First-principles data

| compound | space group | case | method | remark | result | experimental value |
|---|---|---|---|---|---|---|
| MoSSe | - | atomically thin sheet, uniaxially strained in-plane by +1.6%, normal to a shortest lattice vector | HSE06@PBE | doubtful | ionization potential 6.1 eV | - |
| chalcopyrite AgGaS2 | - | (001) plane strained biaxially by +2% | DFT (PBE) | - | a-axis length 5.887 angstrom; unit-cell parameter c 10.32 angstrom; theoretical density 4.490 g/cm^3; mean nearest-neighbour distance 2.388 angstrom; min. Ag–1NN distance 2.588 angstrom; longest Ag bond length in the first coordination shell 2.588 angstrom | unstrained AgGaS2 (I-42d): a = 5.757 Å; unstrained AgGaS2 (chalcopyrite, I-42d): density 4.72 g/cm³ (X-ray) |
| ordered Mg0.625Hg0.375S0.5Se0.5 | R3m | (0001) plane strained biaxially by +3% | DFT (PBE) | - | strain perpendicular to the (0001) plane -2.295 % | - |
| RbSbP2 | Fd-3m | - | DFT (LDA) | - | cell volume per atom 45 Å3/atom | - |
| TaMoW2CN3 | P3m1 | - | DFT (r2SCAN) | doubtful: it includes the strain energy of another functional's geometry | E_form -0.5 eV atom⁻¹ | - |
| Pb2SnTiO6 | Pmm2 | - | PBEsol+U | - | reciprocal of the direction-averaged inverse hole effective mass 0.573 m_0 | - |
| InGaSeTe | Cm | +0.75% biaxial strain in the (100) plane | PBE+D3(BJ) | - | cell volume per atom 30 Å3/atom | - |
| InBiSTe2 | - | atomically thin sheet | HSEsol | - | calculated minimum vertical band gap 1.557 eV | - |
| hcp Pd | - | [1-100], [0001] shear strain component = +2.25% | DFT (PBEsol) | - | mean nearest-neighbour distance 2.719 angstrom; min. Pd–1NN distance 2.719 angstrom; longest Pd bond length in the first coordination shell 2.800 angstrom | - |
| ScTaC2 | R-3m | (0001) plane strained biaxially by +1.6% | PET-OMAD-S (machine-learned potential) | - | cell volume per atom 12 Å3/atom | - |
| RuFeCS | - | atomically thin sheet | DFT (PBEsol) | - | calculated bandgap 0.0 eV | - |
| CdZnSe2 | P3m1 | - | DFT (PBEsol) | without LO-TO splitting | highest phonon wavenumber at q = 0 (without LO–TO splitting) 210 cm^-1 | - |
| ordered Zr0.5Ti0.5WSi2 | Pm | - | DFT (PBE) | - | calculated bandgap 0.0 eV | - |
| SnWO5 | Amm2 | - | MACE-MPA-0 (machine-learned potential) | - | lowest optical phonon frequency at Γ (imaginary shown as negative) -60.70 cm^-1 | - |
| MgCdSe2 | P63mc | - | PET-OMat-S (machine-learned potential) | - | cell volume per atom 28 Å3/atom | - |
| SnHfO4 | Cmmm | - | DFT (PBE) | - | θD^el 492.6 K | - |
| ordered Hf0.5Zr0.5NCl | - | atomically thin sheet | SevenNet-l3i5 (machine-learned potential) | - | average in-plane Young's modulus Y2D 99.93 N/m | - |
| ThAl | Cmcm | under uniaxial strain of +3.6% in the [100] direction | r2SCAN+rVV10 | - | cell volume per atom 27 Å3/atom | - |
| ordered Sr0.5Ca0.5CuSb | P-3m1 | under uniaxial strain of -2% in the [0001] direction | PBE+D4 | doubtful | density of states within about 0.2 eV of the Fermi energy 0.057 states/eV per atom | - |
| wurtzite Si0.5Ge0.5 | P6_3mc | under uniaxial strain of -3.6% in the [0001] direction | DFT (LDA) | - | calculated minimum vertical band gap 0.209 eV | - |
| zinc-blende InP | F-43m | - | DFT (r2SCAN) | - | bulk modulus K 68 GPa | bulk modulus 71 GPa (from measured elastic constants) |
| Fe4Ir2PtNi | C2/m | - | MACE-MPA-0 (machine-learned potential) | - | cell volume per atom 13 Å3/atom | - |
| InB7N8 | Cmm2 | at 2 GPa | DFT (LDA) | - | cell volume per atom 9 Å3/atom | - |
| ordered Cd0.5Mg0.5S | P-6m2 | - | PET-OMAD-S (machine-learned potential) | doubtful: it includes the strain energy of another functional's geometry | E_form -0.8 eV atom⁻¹ | - |
| Ag2CuSn | P21/m | +2.4% biaxial strain in the (001) plane | DFT (PBE) | - | longest Sn bond length in the first coordination shell 3.119 angstrom; strain perpendicular to the (001) plane -3.632 % | - |
| MoMnNi2 | P4/mmm | - | SevenNet-0 (machine-learned potential) | not the ground state; doubtful: it relaxed to a cell whose proportions differ from the given one's by over 8% | C44 88.73 GPa; Hill-averaged Poisson ratio 0.379 | - |
| Ti8O13 | R-3 | - | MACE-MPA-0 (machine-learned potential) | - | cell volume per atom 12 Å3/atom | - |
| Ba2OsInO6 | Fm-3m | - | MACE-MPA-0 (machine-learned potential) | not the ground state | GH 65.38 GPa; aggregate Young's modulus Y (VRH) 168.3 GPa; C11 218.6 GPa; C12 88.21 GPa; C44 65.52 GPa; Hill-averaged Poisson ratio 0.287 | - |
| SbNbS4 | P-6m2 | ε_biax = +2% in the (0001) plane, all other strains zero | PBE+D3(BJ) | without LO-TO splitting | highest phonon wavenumber at q = 0 (without LO–TO splitting) 360 cm^-1 | - |
| argutite (GeO2) | - | - | DFT (PBEsol) | - | calculated minimum vertical band gap 1.870 eV | band gap 4.68 eV (rutile) |
| Co3Pt2Ni2 | I4/mmm | - | DFT (r2SCAN) | - | density of states within about 0.2 eV of the Fermi energy 0.958 states/eV per atom; degree of spin polarisation around EF -68.23 %; largest single-site spin moment (m_max) 2.055 Bohr magnetons | - |
| ordered Ba0.5Sr0.5ZrO3 | Imm2 | - | rigid-ion Morse (force field) | - | cell volume per atom 15 Å3/atom | - |